alpha-Ti (P63/mmc): theory against experiment

C11
- calculated, SevenNet-l3i5 (machine-learned potential): 134.6 GPa
- calculated, SCAN: 195 GPa
- calculated, r2SCANh: 213 GPa
- calculated, revTPSS: 193 GPa
- calculated, PBE: 172.1 GPa
- calculated, PBE0: 242 GPa
- calculated, r2SCAN: 188.5 GPa
- calculated, LDA: 178.9 GPa
- calculated, PBEsol: 179.1 GPa
- calculated, BLYP: 164 GPa
- calculated, PET-MAD-S 1.6 (machine-learned potential): 141.6 GPa
- calculated, HSE06: 225 GPa
- calculated, vdW-DF-cx: 185 GPa
- calculated, BEEF-vdW: 180 GPa
- measured: 162 GPa (hcp alpha, single crystal, ultrasonic)
- measured: 160 GPa (single crystal)

Mean speed of sound
- calculated, r2SCAN: 3.82 km/s
- measured: 3.499 km/s (Debye average of CRC Handbook measured speeds)
- measured: 3.539 km/s (polycrystal, 298 K, Debye average of ultrasonic velocities)

C12
- calculated, rVV10: 85.7 GPa
- calculated, PBE0: 76.5 GPa
- calculated, r2SCAN+rVV10: 89.2 GPa
- calculated, EAM (force field): 88.72 GPa
- calculated, PBE: 85.4 GPa
- calculated, PBEsol: 92.8 GPa
- calculated, vdW-DF-cx: 86.7 GPa
- calculated, RPBE: 75.6 GPa
- calculated, HSE06: 83.9 GPa
- calculated, vdW-DF2: 76.2 GPa
- calculated, SCAN: 83.5 GPa
- calculated, B3LYP: 70 GPa
- calculated, LDA: 94.4 GPa
- calculated, BLYP: 74.5 GPa
- measured: 92 GPa (hcp)
- measured: 90 GPa (single crystal)